First-principles data

Crystal	Symmetry	Case	Theory	Remark	V/N [Å³ per atom]	experiment
Ti₅Si	R32, No. 155	-	DFT (r2SCAN)	-	16	-
HfZrSi₄C₆	Cm, No. 8	-1% biaxial strain in the (001) plane	SevenNet-l3i5 (machine-learned potential)	-	12	-
A15 Zr₃Au	Pm3̄n, No. 223	+1.5% biaxial strain in the (111) plane	PET-OMat-S (machine-learned potential)	-	21	unstrained Zr3Au (Pm-3n): volume 20.64 Å³/atom (diffraction)
Cs₂U₂O₇	C2/m, No. 12	+0.75% biaxial strain in the (001) plane	PET-OMat-S (machine-learned potential)	-	21	-
Ba₂SrO₃	C2/m, No. 12	C2/m order	hybrid DFT (HSE06)	-	20	-
Ca₂NF	Fd3̄m, No. 227	-	PET-MAD-S 1.6 (machine-learned potential)	-	15	-
orthorhombic BeSiN₂	-	-1.5% biaxial strain in the (010) plane	DFT (r2SCAN)	-	8	unstrained BeSiN2 (Pna21): volume 8.36 Å³/atom (diffraction)
C₁₈H₄Cl₄As₄S₄	P1̄, No. 2	at 2 GPa	HSE06+D3(BJ)	-	14	-
Rb₂HfClBr₅	I4mm, No. 107	-	DFT (PBEsol)	doubtful: two programs disagree under PBEsol	32	-
PF₃	Ama2, No. 40	at 2 GPa	MACE-MPA-0+D3(BJ) (machine-learned potential)	doubtful: it relaxed to a cell whose proportions differ from the given one's by over 8%	16	-
HfNbCoGe₂	C2/m, No. 12	+2% biaxial strain in the (001) plane	DFT (r2SCAN)	-	16	-
Mo₅Ir	Amm2, No. 38	-	PET-OMat-S (machine-learned potential)	-	16	-